DFT results

crystal & symmetry & system & theory & result & lab value \\
\hline
InAgSSe & R-3m & - & PBEsol & shear modulus (Hill average) 10.70 GPa; Young's modulus (Hill average) 28.89 GPa; elastic constant C11 70.46 GPa; elastic constant C12 49.89 GPa; elastic constant C13 17.68 GPa; elastic constant C33 28.43 GPa & - \\
SiO2 & Ibam & -2.4% biaxial strain in the (010) plane & PBEsol & volume 12.9 Å³ per atom & unstrained SiO2 (P3221): volume = 12.56 Å³/atom (diffraction) \\
LiLa$_2$AuO$_2$Te$_2$ & P$\bar{4}$m2, No. 115 & -0.75% biaxial strain in the (001) plane & HSE06 & calculated band gap 1.95 eV & - \\
A15 V$_3$Ir & - & -3% uniaxial strain along [001] & r2SCAN & density 10.82 g/cm³; mean distance to the nearest neighbour 2.417 Å; shortest distance from Ir to its first shell of neighbours 2.603 Å; longest distance from Ir to its first shell of neighbours 2.674 Å; mean transverse strain 0.729 % & - \\
CaYTiPt$_2$ & I$\bar{4}$m2, No. 119 & - & SCAN+rVV10 & density of states within about 0.2 eV of the Fermi level 0.768 states/eV per atom & - \\
Ni2Si3 & P63/mmc & - & r2SCAN & lattice constant a 3.656 Å; lattice constant c 11.08 Å; density 5.221 g/cm³; mean distance to the nearest neighbour 2.311 Å & - \\
CMo$_2$ & P$\bar{3}$m1, No. 164 & +1.5% biaxial strain in the (10-10) plane & r2SCAN+rVV10 & density of states within about 0.2 eV of the Fermi level 0.485 states/eV per atom; mean Fermi velocity 6.321 10⁵ m/s; energy relative to the unstrained cell 9.704 meV/atom; mean in-plane stress, positive in tension 8.236 GPa & - \\
CdPtSn2O6 & Cmmm & at 6 GPa & PET-OMat-S (machine-learned potential) & volume 12.7 Å³ per atom & - \\